Calculated properties

hexagonal CdTe (cadmium telluride) [P6_3/mmc] was studied in GGA-PBEsol, where its density equals 7.265 g/cm^3, its average nearest-neighbour interatomic distance equals 3.016 angstrom, its lattice constant a equals 4.241 angstrom, its unit-cell parameter c equals 7.044 angstrom and its mean Te-site bond distance (CN = 6) equals 3.016 angstrom. When CdTe (cubic, F-43m) is measured, the density is 5.86 g/cm³.
Within r²SCAN+D4, monoclinic CuAl3 [C2/m] is found to have a formation energy from the elements of 0.0 eV per atom.
monoclinic AlGa2BN4 [Pm] was studied in optB88-vdW, where its conduction-band effective mass equals 0.29 m₀.
An isolated sheet of TiZrPTe2 (+1.2% in-plane uniaxial strain perpendicular to the shortest lattice vector) was studied in GGA-PBEsol, where its average nearest-neighbour interatomic distance equals 2.637 angstrom, its out-of-plane distance between the outermost atoms equals 6.432 angstrom, its minimum first-shell coordination distance d_min of Ti equals 2.476 angstrom, its maximum first-shell bond length around titanium equals 2.786 angstrom and its transverse in-plane strain ε_trans equals -0.326 %.
trigonal Cu2CdSnO4 [P-3m1] (+0.75% (0001) biaxial strain) was studied in DFT-LDA, where its spin polarization around the Fermi energy equals -24.40 % and its max. atomic spin moment ms equals 0.144 Bohr magnetons.
Within HSE06@PBE, a sheet of Ge2NCl (+2% biaxial strain in its plane) is found to have an ionization potential (IP) of 5.0 eV.
Within PBE+D3(BJ), ZrTiI8 [C2] (-1.5% biaxial strain in the (100) plane) is found to have an energy difference ΔE with respect to the unstrained lattice of 2.128 meV/atom and an average in-plane stress (tensile positive) of -0.600 GPa.
InAlSb2 [R3m] was studied in GGA-PBE, where its theoretical lowest direct bandgap equals 0.184 eV.
Within GGA-PBE, rhombohedral PtPdNi4 [R-3m] is found to have a theoretical energy gap of 0.0 eV.
Within GGA-PBEsol, hexagonal YPb2 [P6/mmm] is found to have a volume per atom of 29 Å³/atom. Experimentally, YPb2 (Cmcm) has a volume of 27.77 Å³/atom (diffraction).
Within GGA-PBEsol, tetragonal B2SbAs [P-4m2] is found to have a B0 of 120 GPa.
hexagonal MgSe (magnesium selenide) [P6_3mc] was studied in HSE06@PBE, where its theoretical energy gap equals 3.4 eV. As measured, MgSe (zinc blende, F-43m) has a band gap of 4.05 eV (300 K).